Computed values

Q: What does SevenNet-l3i5 (machine-learned potential) give for KLiBi2O6 (R32)?
A: The lowest optical phonon frequency at Γ (imaginary shown as negative) is -175.1 cm-1.

Task: estimate the PET-OMat-S (machine-learned potential) result for Li12CrMoN8 (P-4m2).
Answer: lowest optical phonon frequency at Γ (imaginary shown as negative) 161.7 cm-1

Task: estimate the GFN1-xTB (tight binding) result for GeSi11 (Pmm2) (+2% uniaxial strain along [010]).
Answer: lowest optical phonon frequency at Γ (imaginary shown as negative) 80.74 cm-1

Q: What does DFT-PBEsol give for B2 RuAl (Pm-3m) (+1.5% (001) biaxial strain)?
A: The lowest optical phonon frequency at Γ (imaginary shown as negative) is 308.5 cm-1.

Q: What does MACE-MPA-0 (machine-learned potential) give for LiBiO3 (R3c)?
A: The lowest optical phonon frequency at Γ (imaginary shown as negative) is 114.4 cm-1.

Task: estimate the SevenNet-0 (machine-learned potential) result for Cs2FBr (P4/mbm).
Answer: lowest optical phonon frequency at Γ (imaginary shown as negative) 24.49 cm-1

Task: estimate the DFT-PBEsol result for ordered Sn0.2Si0.8C (P3m1).
Answer: lowest optical phonon frequency at Γ (imaginary shown as negative) 100.6 cm-1 and average electronic part of the relative permittivity 7.658

Task: estimate the Tersoff (force field) result for ordered Si0.125Ge0.875 (Amm2) (uniaxial strain ε = -1% along [010]).
Answer: lowest optical phonon frequency at Γ (imaginary shown as negative) 109.6 cm-1

Q: What does PET-OMAD-S (machine-learned potential) give for Sr2Zr2P3Cl3 (Amm2)?
A: The lowest optical phonon frequency at Γ (imaginary shown as negative) is -50.58 cm-1.

Task: estimate the DFT-PBEsol result for a two-dimensional (2D) nanosheet of GeSnS2Se2 (-2.4% equibiaxial in-plane strain).
Answer: lowest optical phonon frequency at Γ (imaginary shown as negative) 77.02 cm-1

Task: estimate the PET-OMat-S (machine-learned potential) result for BaSc2Zr (P-6m2).
Answer: lowest optical phonon frequency at Γ (imaginary shown as negative) 23.03 cm-1

Task: estimate the DFT-PBE result for BN (F-43m) (+2% biaxial strain in the (001) plane).
Answer: lowest optical phonon frequency at Γ (imaginary shown as negative) 982.0 cm-1, average electronic part of the relative permittivity 4.653, static refractive index n(0) averaged over directions 2.157 and birefringence (n_e − n_o) -0.033
Experiment gives unstrained BN (hexagonal layered (hBN), P63/mmc) a size of the birefringence of 0.9 (single crystal, at 250 nm, optically negative, imaging spectroscopic ellipsometry). Experiment gives unstrained BN (zincblende, F-43m) an electronic permittivity of 4.46 (300 K) and a refractive index of 2.117 (visible range).

Q: What does PET-OMat-S (machine-learned potential) give for Ni4GeSi3 (Pm)?
A: The lowest optical phonon frequency at Γ (imaginary shown as negative) is 137.0 cm-1.

Task: estimate the DFT-r2SCAN result for D022 TiAl3.
Answer: lowest optical phonon frequency at Γ (imaginary shown as negative) 206.2 cm-1

Task: estimate the DFT-PBE result for WC-type MoC (uniaxial strain ε = -1% along [0001]).
Answer: lowest optical phonon frequency at Γ (imaginary shown as negative) 536.8 cm-1

Q: What does DFT-r2SCAN give for AlBAs2 (R3m) (+3% uniaxial strain along [0001])?
A: The lowest optical phonon frequency at Γ (imaginary shown as negative) is 99.41 cm-1.